Band gap: calculated and measured

### CsTbCdSe3 (Cmcm)
| source | value | notes |
|---|---|---|
| r2SCAN+U, with Tb³⁺ and U = 5 eV, on the r2SCAN+rVV10 structure | 2.48 eV | calculated |
| experiment | 2.67 eV | single crystal, (010) face |
| experiment | 2.6 eV | single crystal, (001) face |

### CdIn2Se4 (P-42m)
| source | value | notes |
|---|---|---|
| PBE | 0.86 eV | calculated |
| PBE0 | 2.46 eV | calculated |
| r2SCAN | 1.35 eV | calculated |
| DD-r2SCANH with spin-orbit coupling | 2.03 eV | calculated |
| revTPSS | 1.10 eV | calculated |
| HSEsol | 1.76 eV | calculated |
| LDA | 0.76 eV | calculated |
| PBEsol | 0.87 eV | calculated |
| experiment | 1.55 eV | α, indirect, photoconductivity |
| experiment | 1.61 eV | pseudocubic, 300 K, indirect, optical |

### CeOs4As12 (Im-3)
| source | value | notes |
|---|---|---|
| r2SCAN | 0.00 eV | calculated |
| experiment | 0.01 eV | filled skutterudite, single crystal, resistivity |
| experiment | 0.05 eV | optical gap, filled skutterudite, optical |
| experiment | 0.005 eV | filled skutterudite, polycrystal, resistivity |

### Ba2DySbO6 (Fm-3m)
| source | value | notes |
|---|---|---|
| GAM | 0.00 eV | calculated |
| r2SCAN | 0.00 eV | calculated |
| MS1 | 0.00 eV | calculated |
| PBEsol+SOC | 0.00 eV | calculated |
| LDA | 0.00 eV | calculated |
| MS0 | 0.00 eV | calculated |
| PBEsol | 0.00 eV | calculated |
| experiment | 4.52 eV | UV-Vis reflectance |

### parkerite (Ni3Bi2S2)
| source | value | notes |
|---|---|---|
| PBE | 0.00 eV | calculated |
| r2SCAN | 0.00 eV | calculated |
| r2SCAN+rVV10 | 0.00 eV | calculated |
| PBEsol | 0.00 eV | calculated |
| HSE06 with spin-orbit coupling | 0.00 eV | calculated |
| experiment | 0 eV | a metal, no gap |

### EuSe (Fm-3m)
| source | value | notes |
|---|---|---|
| PBE | 0.00 eV | calculated |
| r2SCAN | 0.00 eV | calculated |
| PW91 | 0.00 eV | calculated |
| LDA | 0.00 eV | calculated |
| PBEsol | 0.00 eV | calculated |
| experiment | 1.78 eV | optical gap, absorption edge |
| experiment | 1.8 eV | optical gap, fcc, 4f to 5d t2g gap |
| experiment | 1.85 eV | optical gap, NaCl structure, 300 K, absorption edge, optical absorption |

### MgZn2-type CeOs2
| source | value | notes |
|---|---|---|
| HSE12s | 0.00 eV | calculated |
| HSE06 | 0.00 eV | calculated |
| PBEsol | 0.00 eV | calculated |
| PBE | 0.00 eV | calculated |
| r2SCAN | 0.00 eV | calculated |
| experiment | 0 eV | C14 (MgZn2 type), a metal, no gap |

### HgS (P3221)
| source | value | notes |
|---|---|---|
| PBE+D3(BJ) | 1.09 eV | calculated |
| GW (G0W0@PBE) | 2.99 eV | calculated |
| PBE0 | 3.51 eV | calculated |
| PBE | 1.83 eV | calculated |
| PW91 | 1.78 eV | calculated |
| PBEsol | 1.76 eV | calculated |
| optB88-vdW | 0.71 eV | calculated |
| HSE06 | 2.80 eV | calculated |
| experiment | 2.0 eV | hexagonal, 300 K |
| experiment | 2.1 eV | red HgS |
| experiment | 2.07 eV | red |

### EuTe (Fm-3m)
| source | value | notes |
|---|---|---|
| PBEsol+U | 0.00 eV | calculated |
| WC | 0.00 eV | calculated |
| PBE | 0.00 eV | calculated |
| r2SCAN | 0.00 eV | calculated |
| RPBE+U | 0.00 eV | calculated |
| LDA | 0.00 eV | calculated |
| PBEsol | 0.00 eV | calculated |
| revPBE+U | 0.00 eV | calculated |
| experiment | 2.0 eV | 4f-5d, optical spectroscopy |
| experiment | 2.06 eV | 1.7 K, 4f-5d, optical spectroscopy |

### BaFe2Al9 (P6/mmm)
| source | value | notes |
|---|---|---|
| r2SCAN | 0.00 eV | calculated |
| PBEsol | 0.00 eV | calculated |
| BLYP | 0.00 eV | calculated |
| MS2 | 0.00 eV | calculated |
| PBE | 0.00 eV | calculated |
| experiment | 0 eV | hexagonal BaFe2Al9 type, metallic, no gap |

### orthorhombic BaSi2
| source | value | notes |
|---|---|---|
| PBEsol | 0.63 eV | calculated |
| PBE | 0.78 eV | calculated |
| WC | 0.77 eV | calculated |
| HSE06 | 1.28 eV | calculated |
| LDA | 0.75 eV | calculated |
| r2SCAN | 1.03 eV | calculated |
| evGW0 | 1.51 eV | calculated |
| GW (G0W0@r2SCAN) | 1.43 eV | calculated |
| experiment | 1.3 eV | orthorhombic, BaSi2 type, 300 K, indirect; one of two listed values |

### ε-TaN (P-62m)
| source | value | notes |
|---|---|---|
| PBEsol | 0.00 eV | calculated |
| LDA | 0.00 eV | calculated |
| rVV10 | 0.00 eV | calculated |
| r2SCAN+SOC | 0.00 eV | calculated |
| PBE | 0.00 eV | calculated |
| TPSS | 0.00 eV | calculated |
| r2SCAN | 0.00 eV | calculated |
| HSE06 | 0.00 eV | calculated |
| experiment | 0 eV | ε, hexagonal, a metal, no gap |